Computed values

| crystal | space group | case | functional | remark | theoretical smallest direct gap [eV] | lab value |
|---|---|---|---|---|---|---|
| Sn2O3 | R-3 | sheet, 2 layers | sX-LDA | - | 3.374 | - |
| Cu2O3 | Fdd2, No. 43 | (110) slab, 14.9 Å film | r2SCAN+rVV10 | doubtful: the gap is so narrow that the bands may be crossed or inverted | 0.077 | - |
| ordered In0.5Al0.5As | P3m1, No. 156 | (11-20) slab, 4.1 Å film | evGW0@r2SCAN | - | 3.610 | - |
| Cd2HgS3 | Cmc21, No. 36 | (010) slab, 10.8 Å film | N12-SX | - | 2.083 | - |
| BeHgS2 | Pna21, No. 33 | (100) slab, 12.8 Å film | hybrid DFT (HSE06) | - | 2.725 | - |
| ZrGeSSe3 | Cmc21, No. 36 | sheet, 1 layer | DFT (r2SCAN) | - | 1.382 | - |
| CdZnSSe | Pmn21 | - | PBEsol+D3(BJ) | - | 1.254 | Cd0.5Zn0.5S0.5Se0.5 (wurtzite, P63mc): band gap 2.45 eV (film, 300 K, optical transmission) |
| Hf3S3Se2Te | R3 | sheet, 2 layers | HSE06+D3 | - | 2.026 | - |
| CdZn2O3 | Cc | (010) surface, 5.0 Å film | HISS | - | 3.125 | - |
| AgAlO2 | Pna21, No. 33 | (100) slab, 13.4 Å film | hybrid DFT (HSE06) | - | 2.395 | - |
| ordered Si0.5Ge0.25Sn0.25 | Fmm2, No. 42 | (010) slab, 14.5 Å film, hydrogen-capped | DFT (LDA) | - | 0.517 | - |
| Ta2S3 | P21/m, No. 11 | (110) slab, 8.6 Å film | HSE03 | - | 0.497 | - |